{"compound": "Mg2GeSiO6", "space_group": "Cc", "system": "-2.4% uniaxial strain along [001]", "method": "MACE-MPA-0 (machine-learned potential)", "volume [Å³ per atom]": 10.8}
{"compound": "orthorhombic AuUCsTe3", "space_group": "Cmcm", "method": "SevenNet-0 (machine-learned potential)", "volume [Å³ per atom]": 37.9}
{"compound": "TiMoReSe6", "space_group": "Cm", "system": "-3.6% biaxial strain in the (010) plane", "method": "r2SCAN+rVV10", "volume [Å³ per atom]": 19.7}
{"compound": "tetragonal BiSnCu", "space_group": "I4mm", "method": "rev-vdW-DF2", "volume [Å³ per atom]": 23.3}
{"compound": "monoclinic Al2In3PSb4", "space_group": "C2", "system": "ε_biax = -1.5% in the (001) plane", "method": "HSE06", "volume [Å³ per atom]": 29.9}
{"compound": "orthorhombic Ag2GeSTe2", "space_group": "Cmc21", "system": "-1.6% strain applied along the [100] axis", "method": "PET-OMAD-S+D3(BJ) (machine-learned potential)", "volume [Å³ per atom]": 25.5}
{"compound": "tetragonal MnRb3Cl5", "space_group": "I4/mcm", "method": "PET-OMat-S (machine-learned potential)", "volume [Å³ per atom]": 33.0}
{"compound": "trigonal ordered Al0.5Ga0.5N", "space_group": "P3m1", "system": "+2.4% strain applied along the [0001] axis", "method": "AM05", "volume [Å³ per atom]": 11.2}
{"compound": "monoclinic Pd5Pt2", "space_group": "C2/m", "system": "ε_biax = +1% in the (001) plane", "method": "SevenNet-l3i5 (machine-learned potential)", "volume [Å³ per atom]": 15.6}
{"compound": "trigonal BiMgCsBr6", "space_group": "P-31c", "method": "PBEsol", "volume [Å³ per atom]": 39.4}
{"compound": "AlTi2C MAX phase", "system": "-1% strain applied along the [1-100] axis", "method": "LDA", "volume [Å³ per atom]": 13.2}
{"compound": "Cu3PSe4", "space_group": "Pmn21", "system": "-2% biaxial strain in the (001) plane", "method": "r2SCAN", "volume [Å³ per atom]": 19.8, "experimental value": "unstrained Cu3PSe4 (Pmn21): volume = 20.45 Å³/atom (diffraction)"}
{"compound": "tetragonal WSr2O4", "space_group": "I4/mmm", "system": "ε_biax = +1% in the (100) plane", "method": "r2SCAN", "volume [Å³ per atom]": 14.3}
{"compound": "rhombohedral VIn3O7", "space_group": "R3m", "system": "ε_biax = -2% in the (0001) plane", "method": "PBEsol", "volume [Å³ per atom]": 14.4}
{"compound": "orthorhombic NiBa4", "space_group": "Fdd2", "method": "MACE-MPA-0 (machine-learned potential)", "volume [Å³ per atom]": 52.5}
{"compound": "CsCoS2", "space_group": "Immm", "system": "-0.75% biaxial strain in the (100) plane", "method": "r2SCAN", "volume [Å³ per atom]": 28.9}